Simulation summary

HISS predicts that tetragonal IrO2 (P42/mnm, #136) ([110]–[001] shear strain: +4.5%) has a calculated band gap of 0.00 eV. As measured, unstrained IrO2 (rutile, P42/mnm) has a band gap of 0 eV (metallic, no gap).

DFT-HSE06 predicts that rhombohedral LaGaO3 has a calculated direct band gap of 5.674 eV. In the lab, LaGaO3 (Pnma) shows a band gap of 4.4 eV.

rSCAN gives trigonal Co2Al3 (P-3m1, #164) a mean density of states in a window of roughly ±0.2 eV centred on EF of 0.759 states/eV per atom.

DFT-PBEsol gives tetragonal EuCuAs (P4/nmm, #129) a magnetic moment of 2.34 Bohr magnetons per atom. Experimentally, EuCuAs (hexagonal BeZrSi-type, P63/mmc) has a saturation moment per atom of 2.353 μB (single crystal, in a saturating field, 2 K, magnetometry).

EAM (force field) gives tetragonal CuNiPt6 (I4/mmm, #139) a single-crystal elastic constant C44 of 89.27 GPa, a Poisson's ratio (Hill) of 0.375, a speed of sound (longitudinal, polycrystalline) of 4.116 km s⁻¹, a polycrystalline transverse sound velocity of 1.843 km s⁻¹ and a θD from elastic constants of 257.4 K.

DFT-r2SCAN predicts that orthorhombic Ir2AgRu4 (Imm2, #44) (at a pressure of 2 GPa) has a volume of 14.2 Å³/atom.

r2SCANh gives Ag3GeF7 (R3m) a calculated direct band gap of 2.303 eV and a median ħω of optical transitions of 11.21 eV.

DFT-r2SCAN predicts that tetragonal Sc4WMn5 (P4/mmm, #123) (NM calculation) has a volume of 14.9 Å³/atom.

DFT-r2SCAN predicts that Hf5Au (C2/m) has a volume of 21.2 Å³/atom.

GLLB-SC gives an atomically thin sheet of InI3 an electron band mass of 1.45 m0.

HSE06+D3 predicts that orthorhombic CO2 (Pnma, #62) (at a pressure of 1.5 GPa) has a volume of 13.3 Å³/atom. In the lab, CO2 (Pa-3) at ambient pressure shows a volume of 14.82 Å³/atom (150 K, diffraction).

rVV10 predicts that rhombohedral CH6F6N3P (R-3m, #166) has a volume of 9.2 Å³/atom. Experimentally, it has a volume of 9.95 Å³/atom (diffraction).

DFT-HSE06 predicts that NbCu2CoAl2 (Pmma) has a volume of 13.1 Å³/atom.

DFT-HSE06 predicts that tetragonal Cs2CrClBr5 (I4mm, #107) (ferromagnetic (101) sheets with alternating magnetization) has a highest spin moment of any atom of 3.003 μB.

r2SCAN0 predicts that orthorhombic Ti2Pd2AlSb (Ama2, #40) (at a pressure of 2.5 GPa) has a calculated band gap of 1.70 eV.

DFT-PBEsol gives Bi2O2Te (I4/mmm) (+1.6% biaxial strain in the (100) plane) a mean density of states in a window of roughly ±0.2 eV centred on EF of 0.059 states/eV per atom, an E_strained − E_unstrained of 3.309 meV atom⁻¹ and an average in-plane normal stress (+ tensile, − compressive) of 1.837 GPa.